Co<sub>2</sub>TiSi<sub>2</sub> (I4/mmm); PBEsol+DMFT; largest lasting moment of a d shell in the paramagnet: 0.156 μB; largest instantaneous moment of a d shell: 1.625 μB; mass enhancement of the quasiparticles: 1.261
VSn2PtS8 (P2/m); SCAN+rVV10 (remark: doubtful: it includes the strain energy of another functional's geometry); formation energy: -0.60 eV/atom
MgSn2HgSe4 (Imma), Imma order with 46% unlike pairs; PET-OMat-S (machine-learned potential); volume: 25.4 Å³/atom
HfTiMo2O10 (P-1), +1.6% uniaxial strain along [001]; HSE06; volume: 16.1 Å³/atom
TiCoRhSi (Cmmm); vdW-DF-cx; density of states within about 0.4 eV of the Fermi level: 0.661 states/eV per atom
1T-NbSe2 (P-3m1); PBEsol+DMFT; largest lasting moment of a d shell in the paramagnet: 0.155 μB; largest instantaneous moment of a d shell: 1.708 μB; mass enhancement of the quasiparticles: 1.120
Sc2SSe2 (R3m); rev-vdW-DF2; formation energy: -1.80 eV/atom
ZnWO<sub>4</sub> (P2/c); LDA (remark: doubtful: it includes the strain energy of another functional's geometry); formation energy: -2.29 eV/atom; vs experimental value: formation enthalpy = -293 kcal/mol (298 K)
SbGaS<sub>2</sub>Se (Cmc2<sub>1</sub>); rev-vdW-DF2; formation energy: -0.50 eV/atom
La<sub>2</sub>GeBr<sub>2</sub> (P-3m1), +2.25% shear strain between [1-100] and [11-20]; HLE16 (remark: doubtful); hole mass (harmonic mean over directions): 2.829 m_e
CsAlSe<sub>2</sub> (C2/c), on the lattice of CsGaSe2; SOGGA; mean electron effective mass: 0.26 m_e
Pb<sub>3</sub>Be<sub>3</sub>S<sub>2</sub>Se<sub>4</sub> (Cm); PBEsol; computed smallest direct gap: 1.346 eV
Ir<sub>5</sub>Au (P4/mmm); LDA; volume: 14.3 Å³/atom
Pd4Tl3 (R-3); r2SCAN; density of states within about 0.4 eV of the Fermi level: 0.360 states/eV per atom
Sr2IrRhZn4 (Amm2), on the lattice of Ca2IrRhZn4; r2SCAN; density of states within about 0.2 eV of the Fermi level: 0.463 states/eV per atom
Al<sub>7</sub>PAs<sub>6</sub> (R3m); PET-MAD-S 1.6 (machine-learned potential); volume: 22.6 Å³/atom
pyrite-type PtN<sub>2</sub>, +1% uniaxial strain along [001]; PET-OMat-S (machine-learned potential); energy relative to the unstrained cell: 1.809 meV/atom; uniaxial stress, positive in tension: 6.176 GPa
Sn3P4 (P-43m), +1.6% biaxial strain in the (111) plane, other dimensions held; HSE06; computed smallest direct gap: 1.480 eV; median energy of the optical transitions: 4.463 eV; energy relative to the unstrained cell: 4.698 meV/atom; mean in-plane stress, positive in tension: 1.853 GPa
AlIn2Se3 (P1); HSE06+D3; computed smallest direct gap: 1.825 eV
Sc2Cr4Ge5 (Ibam); PBE; largest spin moment on one atom: 0.980 μB
La2TbAg (I4/mmm); MACE-MPA-0 (machine-learned potential); lowest optical phonon at the zone centre (negative if imaginary): 44.40 cm⁻¹
NiCuAl<sub>4</sub> (C2/m); HSE06; volume: 13.9 Å³/atom
C5H5BrClN (Pca21), at 0.5 GPa; PET-OMat-S+D3(BJ) (machine-learned potential); lowest optical phonon at the zone centre (negative if imaginary): 23.55 cm⁻¹
AlNi (C2/m), -1.5% biaxial strain in the (001) plane; PBEsol; volume: 12.4 Å³/atom; vs experimental value: unstrained AlNi (Pm-3m): volume = 11.96 Å³/atom (diffraction)